GFN1-xTB (tight binding) gives PtS in P42/mmc (+2% biaxial strain in the (001) plane, other dimensions held) (remark: doubtful: it relaxed to a cell whose proportions differ from the given one's by over 8%) a lowest optical phonon at the zone centre (negative if imaginary) of 75.60 cm⁻¹.

GFN1-xTB (tight binding) predicts that Al1 As2 Ga1 in Cm, #8 has an energy relative to the Pm order of -0.195 meV/atom.

r2SCAN meta-GGA gives Bi1 Cl12 K4 V1 in R$\bar{3}$m, #166 (remark: doubtful) a magnetic moment of 0.06 μB per atom.

DFT (PBE) gives La1 Na1 O6 Ru2 in I$\bar{4}$2m, #121 a largest spin moment on one atom of 1.062 μB.

PBE+U predicts that Gd1 Pd1 Sn1 in Pnma, #62 has a lattice constant a of 7.344 Å, a lattice constant b of 4.665 Å and a lattice constant c of 8.025 Å. In the lab, it shows a = 7.254, b = 4.608, c = 7.925 Å (diffraction, on the paper's own axes).

DFT (PBE) predicts that In3 P1 Sb2 in I$\bar{4}$m2, #119 (biaxially strained by +0.5% in the (001) plane) has an energy relative to the unstrained cell of 0.314 meV/atom and a mean in-plane stress, positive in tension of 0.305 GPa.

DFT (PBEsol) gives Mn2 Se1 Te1 in C222, #21 (uniaxial strain ε = +2% along [001]) a lattice constant a of 5.752 Å, a lattice constant b of 5.916 Å, a lattice constant c of 6.039 Å, a density of 5.115 g/cm³, a mean distance to the nearest neighbour of 2.514 Å and a shortest distance from Te to its first shell of neighbours of 2.650 Å.

DFT (PBE) gives In2Ge2O5 in P-3m1 a calculated smallest direct gap of 0.396 eV.

SevenNet-l3i5 (machine-learned potential) predicts that alpha-quartz SiO$_{2}$ in P3$_{1}$21, #152 (uniaxial strain ε = +2% along [0001]) has a volume of 13.6 Å³ per atom. Experimentally, unstrained SiO2 (P3221) has a volume of 12.57 Å³/atom (diffraction).

PET-OMat-S (machine-learned potential) predicts that As1 Hf1 P1 V1 in Imm2, #44 (remark: without LO-TO splitting) has a highest zone-center phonon of 341 cm⁻¹.

HSE06@PBE predicts that S1 Zn1 in P6$_{3}$mc, #186 (initial space group P63mc, form 1) has a calculated smallest direct gap of 3.324 eV. Measurements on S1 Zn1 (zinc blende, F-43m) find a band gap of 3.68 eV (direct, bulk).

r2SCAN meta-GGA gives corundum-type Mg$_{4}$Ta$_{2}$O$_{9}$ in P$\bar{3}$c1, #165 ((11$\bar{2}$0) in-plane biaxial strain of +3%, no out-of-plane cell relaxation) a mean distance to the nearest neighbour of 1.986 Å, a shortest distance from Ta to its first shell of neighbours of 1.911 Å and a longest distance from Ta to its first shell of neighbours of 2.158 Å.

PET-OMAD-S (machine-learned potential) predicts that A15 Ta$_{3}$Sn has a bulk modulus of 179 GPa.

PET-OMat-S (machine-learned potential) gives Al1 As1 Ga1 N1 in Pm, #6 a formation energy of -0.42 eV per atom.

GFN1-xTB (tight binding) gives a 2D form of S1 Se1 W1 (uniaxially strained by +1.5% along a shortest lattice vector) a hole mass (harmonic mean over directions) of 0.759 m_e, an energy relative to the unstrained cell of 2.272 meV/atom and a uniaxial stress, positive in tension of 1.565 N/m.

SevenNet-l3i5 (machine-learned potential) predicts that Ti2NiSi6 in Immm (remark: doubtful: it relaxed to a cell whose proportions differ from the given one's by over 8%) has a volume of 15.6 Å³ per atom.

r2SCAN meta-GGA predicts that Ge1 O8 Ti1 Zr2 in Cm, #8 (biaxially strained by +2% in the (100) plane) has a lattice constant a of 12.34 Å, a lattice constant b of 3.929 Å, a lattice constant c of 6.992 Å, a density of 4.424 g/cm³, a mean distance to the nearest neighbour of 1.896 Å and a shortest distance from Ti to its first shell of neighbours of 1.815 Å.

DFT (PBE) predicts that Al2 Ga1 N6 Sc2 Y1 in C2, #5 (4 GPa) has a volume of 10.7 Å³ per atom.

DFT (PBE) predicts that Y2MnIrPb2 in P-4m2 (remark: doubtful: it includes the strain energy of another functional's geometry) has a formation energy of -0.27 eV per atom.

DFT (PBEsol) predicts that AgCu2Sn in R-3m has a density of states within about 0.2 eV of the Fermi level of 0.228 states/eV per atom.

DFT (PBE) gives O6 Pb2 Ti1 Zr1 in I4mm, #107 (+2% [100] uniaxial strain, lateral dimensions fixed) a calculated smallest direct gap of 2.711 eV.

DFT (PBE) gives Pb5 S3 Te2 in R$\bar{3}$m, #166 (biaxially strained by -1.6% in the (0001) plane) a hole mass (harmonic mean over directions) of 0.125 m_e, an energy relative to the unstrained cell of 3.652 meV/atom and a mean in-plane stress, positive in tension of -1.222 GPa.

DFT (PBEsol) gives Al2 As2 P1 Sb1 in Cm, #8 a mean distance from the Sb site to its 4 nearest neighbours of 2.816 Å.

r2SCAN meta-GGA gives MnGeO$_{3}$ ilmenite a hole mass (harmonic mean over directions) of 2.521 m_e and a largest spin moment on one atom of 4.507 μB. Experimentally, it has an ordered moment of 4.6 μB (for Mn, at 4.2 K, by neutron diffraction, on a powder).